Calculations on Li3Sb (Immm) with PBEsol (remark: doubtful) yield a hole mass (harmonic mean over directions) of 0.276 m_e. Calculations on L10 NiPd (P4/mmm) with PBEsol yield a volume of 12.6 Å³/atom. Calculations on Ta2VFe3 (R-3m) with r2SCAN (remark: doubtful) yield a formation energy of -0.11 eV/atom. Calculations on rhombohedral beta-CuCNS with r²SCAN+D4 yield a volume of 16.7 Å³/atom. Experiment gives CuCNS (Pbca) a volume of 16.53 Å³/atom (diffraction). With r2SCAN, we obtain for Ta2TiSi2C5 (P3m1) (under biaxial strain of -3% in the (11-20) plane) a strain normal to the (11-20) plane of 2.763 %. Calculations on Pt2AuZn3 (P4/mmm) (at 3 GPa) with PBEsol (remark: without LO-TO splitting) yield a highest zone-center phonon of 221 cm-1. With Tersoff (force field), we obtain for 21R-SiC (R3m) (ε_[1-100] = +3.6%, uniaxial) a volume of 10.6 Å³/atom. When unstrained SiC (P3m1) is measured, the volume is 10.35 Å³/atom (diffraction). Calculations on Cs2LiAlCl6 (Fm-3m) (under biaxial strain of +0.75% in the (111) plane) with PBEsol yield a computed smallest direct gap of 3.915 eV. Calculations on NiRhCo8 (P4/m) with PBEsol+DMFT yield a largest lasting moment of a d shell in the paramagnet of 0.918 μB, a largest instantaneous moment of a d shell of 1.666 μB and a mass enhancement of the quasiparticles of 2.431. With LDA, we obtain for TiPt2Ni (P4/mmm) a formation energy of -0.82 eV/atom. With HSE06, we obtain for BaSrZnAsSb (Pm) a computed band gap of 0.95 eV. With PBEsol, we obtain for CaLaPd2As2 (P-3m1) (+3.6% uniaxial strain along [11-20]) (remark: without LO-TO splitting) a highest zone-center phonon of 221 cm-1. With r2SCAN, we obtain for monoclinic LiMnO2 (C2/m) (remark: not the ground state) a lowest optical phonon at the zone centre (negative if imaginary) of 124.8 cm⁻¹. With PET-OMAD-S (machine-learned potential), we obtain for PbLaAuSeTe2 (Cmcm) (on the lattice of PbLaAgSeTe2) (remark: without LO-TO splitting) a highest zone-center phonon of 155 cm-1. With rev-vdW-DF2, we obtain for SnZnTe2 (R3m) a lowest optical phonon at the zone centre (negative if imaginary) of 30.90 cm⁻¹. With LDA, we obtain for InGa3P2Sb2 (R3m) (+3% shear strain between [11-20] and [1-100]) an energy relative to the unstrained cell of 2.602 meV/atom and a shear stress of 1.105 GPa. With PET-OMat-S+D3(BJ) (machine-learned potential), we obtain for ordered GaP0.2Sb0.8 (I-4) a formation energy of -0.14 eV/atom. Calculations on K4H4TeS3 (P1) with HSE06 yield a volume of 24.0 Å³/atom. Calculations on BaAgSn (P63/mmc) with HSE06 yield a volume of 33.5 Å³/atom. Calculations on Ca2Pd3Ag (R-3m) with rMS-RPBEl yield a density of states within about 0.2 eV of the Fermi level of 0.421 states/eV per atom. With r2SCAN, we obtain for BaYCuS3 (Cmcm) ([001]–[010] shear strain: +2.25%) a lowest optical phonon at the zone centre (negative if imaginary) of 63.30 cm⁻¹, a mean electronic relative permittivity of 6.027 and a long-wavelength refractive index (mean over directions) of 2.455. Calculations on PbZn3Se2Te2 (Pm) with BEEF-vdW yield a formation energy of -0.48 eV/atom. Calculations on V5W4 (P-3m1) with LDA yield a density of states within about 0.2 eV of the Fermi level of 0.886 states/eV per atom. Calculations on TaNb2C3 (P-62c) with HSE12 (remark: doubtful: the cell and its end members may not have kept one structure) yield an energy of mixing from TaC and NbC in the P-62m structure of -15.26 meV/atom.